First-principles data

## ordered Hf0.5Zr2.5Ru2 (space group P4/mmm)
r²SCAN results
density of states N(E) averaged over approximately E_F ± 0.4 eV: 0.551 states/eV per atom

## BaPb2S3 (space group P-3m1)
PBEsol results
shear modulus (VRH average): 28.54 GPa
Hill Young's modulus E_H: 73.04 GPa
elastic tensor component C11: 90.25 GPa
elastic tensor component C12: 30.10 GPa

## Hf2ZrAgN (space group P4/mmm), neutral B interstitial (B_i), 30-atom cell, from the pure elements
r²SCAN results
energy of formation: -0.22 eV

## TiNi3Zn2 (space group P4/mmm), (110) surface, 5.8 Å film
r²SCAN results
density of states N(E) averaged over approximately E_F ± 0.2 eV: 0.552 states/eV per atom

## UBi2 (space group P4/nmm)
PET-OMat-S (machine-learned potential) results
remark: not the ground state
V/N: 30.2 Å3/atom
observed: volume = 29.33 Å³/atom (diffraction)

## InGa3P2As2 (space group Pmm2), neutral P vacancy (next to 2 Ga and 2 In), 32-atom cell, from the pure elements
HSE06 results
remark: doubtful: it includes the strain energy of another functional's geometry
energy of formation: 3.14 eV

## NiAs-type MgTe (space group P63/mmc), Ge substituting for Te, 6.25% Ge
r²SCAN results
M_tot per cell: 2 μ_B

## Sn2GeSe3 (space group P3m1), (11-20)-oriented surface, 6.2 Å film
HISS results
CBM depth below vacuum: 4.01 eV

## Mg3Ag4Al (space group R-3m)
LDA results
density of states N(E) averaged over approximately E_F ± 0.4 eV: 0.258 states/eV per atom

## cubic thallium manganese chloride, neutral Tl vacancy (VTl), 30-atom cell
HSE06 results
remark: doubtful
M_tot per cell: 0.000 μ_B
highest spin moment of any atom: 4.541 μ_B

## LaCu2Bi2S2O4 (space group C2/m), S-site I (IS), 1 in 8
SG4 results
remark: doubtful: it includes the strain energy of another functional's geometry
substitution energy: -0.37 eV

## AgNCO (space group Cmcm), Ag-site Ti (TiAg), 8.33% Ti
HSE06+D3(BJ) results
remark: doubtful: the moment doesn't fit the electron count, so bands are partly filled on this k-mesh
computed largest spacing between adjacent energy levels near the Fermi level: 1.464 eV
computed energy separation between the highest filled and lowest empty states: 0.000 eV
M_tot per cell: 1.75 μ_B
highest spin moment of any atom: 1.319 μ_B
observed: undoped AgNCO (Cmcm): optical gap = 4.0 eV (optical)

## Pd3AuSb8 (space group R-3)
OFR2 results
computed band-gap energy: 0.00 eV

## Pd2AgCu5 (space group I4/mmm), neutral Ag-on-Cu antisite (next to 2 Ag, 6 Cu and 4 Pd), 32-atom cell, from the pure elements
r2SCAN+D3(BJ)-ATM results
energy of formation: 0.34 eV

## β-indium monoselenide, In-site Co (CoIn), 1 in 16
r2SCAN+D3(BJ) results
M_tot per cell: 2 μ_B
highest spin moment of any atom: 2.169 μ_B

## cubic niobium-tin, Nb-site Co (CoNb), 1 in 24
LDA results
remark: doubtful: it includes the strain energy of another functional's geometry
substitution energy: 0.25 eV

## Zr5Sn3Si (space group P63/mcm), Si-site Ga (GaSi), 1 in 4
SevenNet-l3i5 (machine-learned potential) results
substitution energy: 0.42 eV

## Ca4Cu3NiSi8 (space group C2/m)
HSE06 results
V/N: 18.2 Å3/atom

## Ta2Mo3 (space group I4/mmm), Mo-site Re (ReMo) (14-fold site), 1 in 15
MACE-MPA-0 (machine-learned potential) results
substitution energy: -0.24 eV

## Ta4Ti2SnPb (space group C2)
BEEF-vdW results
remark: doubtful: it includes the strain energy of another functional's geometry
Ti6SnPb–Ta6SnPb mixing energy (F4132 endmembers as reference): 14.85 meV per atom

## Zr5Cu2Al (space group I4/mmm), (100)-oriented surface, 8.6 Å film
PBEsol results
density of states N(E) averaged over approximately E_F ± 0.2 eV: 1.151 states/eV per atom

## Au2AgSn4 (space group R-3m)
r²SCAN results
a: 4.549 Å
length of lattice vector c: 28.16 Å

## BaIrGa2 (space group P63/mmc), neutral Ba vacancy, 32-atom cell, from the pure elements
optB88-vdW results
remark: doubtful: it includes the strain energy of another functional's geometry
energy of formation: 2.61 eV

## TiAg2Al9 (space group P4/mmm), neutral Al vacancy (VAl) (site 2 of 4), 48-atom cell
r²SCAN results
density of states N(E) averaged over approximately E_F ± 0.4 eV: 0.400 states/eV per atom

## ordered Ba0.5Sr1.5Cu (space group C2/m), (110)-oriented surface, 8.3 Å film
HSE06 results
remark: doubtful: it includes the strain energy of another functional's geometry
surface energy γ: 0.48 J m-2

## Rb2CdPb (space group Cmcm)
r²SCAN results
formation enthalpy: -0.27 eV/atom

## TaW3Mo2N6 (space group Cm), neutral Ta-on-W antisite (site 3 of 3), 36-atom cell
r²SCAN results
density of states N(E) averaged over approximately E_F ± 0.4 eV: 0.460 states/eV per atom

## GeAsSe (space group C2/m)
PET-OMAD-S+D3(BJ) (machine-learned potential) results
V/N: 22.1 Å3/atom
observed: GeAsSe (Pnna): volume = 24.94 Å³/atom (diffraction)

## CsCl-type GdAl, (110)-oriented surface, 5.1 Å film
r²SCAN results
total magnetic moment per atom: 3.92 Bohr magnetons per atom

## ZnSb2 (space group P21/c), (100)-oriented surface, 9.8 Å film
HSEsol+SOC results
remark: doubtful: it includes the strain energy of another functional's geometry
surface energy γ: 0.30 J m-2

## PdPt3Ge2 (space group Pmc21)
r²SCAN results
formation enthalpy: -0.43 eV/atom

## Ca2PtO4 (space group Pbam)
r²SCAN results
bulk modulus K: 132 GPa